DFT results

TiTaCSi (R3m, #160) was studied in r²SCAN, where its energy of formation equals -0.61 eV/atom. As measured, BaZrO3 (Pm-3m) has a formation enthalpy of -1780 kJ/mol, or -3.689 eV/atom (298 K, Barin's thermochemical tables). cubic BaZrO3 was studied in DFT-LDA, where its energy of formation equals -3.68 eV/atom. Within r²SCAN, Pb2HfTiO6 (R3m, #160) (remark: doubtful: it includes the strain energy of another functional's geometry) is found to have an energy of formation of -2.71 eV/atom. CaZn3O4 (Pm, #6) was studied in LAK (remark: doubtful: it includes the strain energy of another functional's geometry), where its energy of formation equals -2.08 eV/atom. Hf2WC3 (I4/mmm, #139) was studied in AM05 (remark: doubtful: it includes the strain energy of another functional's geometry), where its energy of formation equals -0.59 eV/atom. GaB2N3 (P-6m2) was studied in MACE-MPA-0 (machine-learned potential) (remark: doubtful: it includes the strain energy of another functional's geometry), where its energy of formation equals -0.35 eV/atom. AgInSn2 (C2/m, #12) was studied in AM05, where its energy of formation equals 0.05 eV/atom. Within MACE-MPA-0 (machine-learned potential), CdZnSn2O6 (R3, #146) (54% unlike-species pairs, R3 ordering) is found to have an energy of formation of -1.58 eV/atom. Within GGA-PBE, CoNiSi (F-43m, #216) (remark: doubtful) is found to have an energy of formation of -0.02 eV/atom. Within GGA-PBEsol, Sn3N4 (I-43d, #220) is found to have an energy of formation of 0.21 eV/atom. ScB3N4 (Pmm2, #25) was studied in rev-vdW-DF2, where its energy of formation equals -0.54 eV/atom. Within PET-OMAD-S (machine-learned potential), CuRh2N2Cl2 (R3m, #160) is found to have an energy of formation of 0.10 eV/atom. Si3C2Ge (Cmc2_1, #36) was studied in PBE+rVV10L (remark: doubtful: it includes the strain energy of another functional's geometry), where its energy of formation equals 0.10 eV/atom. Within PBE+U, RbK2GdS3 (P213) is found to have an energy of formation of -1.56 eV/atom. Experimentally, CuS (P63/mmc) has a formation enthalpy of -54 kJ/mol (298 K, thermochemical tables). CuS (Fm-3m, #225) was studied in SevenNet-l3i5 (machine-learned potential), where its energy of formation equals -0.06 eV/atom. Within GGA-PBE, PtCoTaAs3 (Pmc2_1, #26) is found to have an energy of formation of -0.34 eV/atom. Sr2BiTaO6 (R-3, #148) was studied in LAK, where its energy of formation equals -2.82 eV/atom. Within GGA-PBEsol, Cu2ZnPbO4 (P-3m1) is found to have an energy of formation of -0.72 eV/atom. B5Sb3As2 (Imm2, #44) was studied in LAK (remark: doubtful: it includes the strain energy of another functional's geometry), where its energy of formation equals 0.22 eV/atom. CsNaNb2O6 (P4/mmm, #123) was studied in GGA-PBE (remark: doubtful: it includes the strain energy of another functional's geometry), where its energy of formation equals -2.36 eV/atom. IrCo2NiAl4 (Pmm2, #25) was studied in DFT-LDA (remark: doubtful: it includes the strain energy of another functional's geometry), where its energy of formation equals -0.72 eV/atom. NbSn4S8Se2 (P3m1, #156) was studied in WC (remark: doubtful: it includes the strain energy of another functional's geometry), where its energy of formation equals -0.51 eV/atom. GeSb2Se2Te2 (Imm2, #44) was studied in GGA-PBEsol, where its energy of formation equals -0.08 eV/atom. Sn2Si4CGe5 (Cm) was studied in r²SCAN, where its energy of formation equals 0.25 eV/atom. Ag2BiAsSnS6 (P312, #149) was studied in MACE-MPA-0 (machine-learned potential), where its energy of formation equals -0.15 eV/atom. Within GGA-PBE, Hf3C2 (R3m, #160) is found to have an energy of formation of -0.81 eV/atom. Within GGA-PBE, NbV2WSi8 (Pmmm, #47) is found to have an energy of formation of -0.41 eV/atom. Rh3Pt (Imm2) was studied in revTPSS (remark: doubtful: it includes the strain energy of another functional's geometry), where its energy of formation equals 0.06 eV/atom. BaCaHfTiO6 (F-43m) was studied in GGA-PBE, where its energy of formation equals -3.19 eV/atom. NaBiSSe (I4_1md, #109) was studied in GGA-PBE, where its energy of formation equals -0.71 eV/atom. Within PET-OMat-S (machine-learned potential), WPdSi (I4mm, #107) is found to have an energy of formation of -0.02 eV/atom. Within PET-OMAD-S (machine-learned potential), C3Si5 (C2/c, #15) is found to have an energy of formation of 0.11 eV/atom.